formula & space group & system & method & remark & result & experimental value \\
\hline
SnGe6Se3Te4 & R3m & - & optB88-vdW & - & calculated min. direct gap 0.525 eV & - \\
V₂Al & #140 & - & HSE06 & doubtful & mean atomic volume 14.1 Å³/atom & - \\
Ni2Se3 & R-3 & -1.5% biaxial strain in the (0001) plane, other dimensions held & rMS-RPBEl & - & DOS near E_F (about ±0.2 eV) 0.586 states/eV per atom & - \\
LaCoO₃ & #74 & external pressure of 6 GPa & PET-OMat-S (machine-learned potential) & - & mean atomic volume 11.0 Å³/atom & LaCoO3 (Pm-3m) at ambient pressure: volume = 11.15 Å³/atom (diffraction) \\
Zr₈Co₃Cu & #21 & +0.5% equibiaxial strain in (010) & r2SCAN & - & DOS near E_F (about ±0.4 eV) 1.137 states/eV per atom; E(ε) − E(0) 0.219 meV per atom; mean biaxial stress (tension positive) 0.451 GPa & - \\
C₂H₁₀N₂O₅ & #18 & - & r2SCAN+D3(BJ) & - & effective mass of electrons 1.79 mₑ & - \\
MoNiAg₂Al₆ & #38 & -2% uniaxial deformation along [100] & HSE06 & - & mean atomic volume 14.9 Å³/atom & - \\
Sr₃SiH₂ & #63 & - & r2SCAN & - & E_form -0.51 eV atom⁻¹ & - \\
La₂SnBr₂ & #166 & - & PET-OMat-S+D3(BJ) (machine-learned potential) & - & wavenumber of the lowest-lying optical phonon at the Brillouin zone centre (negative if imaginary) 63.66 cm⁻¹ & - \\
Ga₃Al₃N₅P & #25 & -0.5% uniaxial deformation along [010] & r2SCAN & - & reflectivity at 589 nm 17.82 %; refractive index n (λ = 589 nm) 2.457; imaginary part of the refractive index at 589 nm 0.090; refractive index n (λ = 193 nm) 2.702; imaginary part of the refractive index at 193 nm 1.759 & - \\
ZrPtGe₂ & #129 & external pressure of 4 GPa & PBEsol & - & DOS near E_F (about ±0.2 eV) 0.458 states/eV per atom & - \\
Ta2Nb2CrN5 & P-6m2 & - & PBEsol & - & mean atomic volume 10.2 Å³/atom & - \\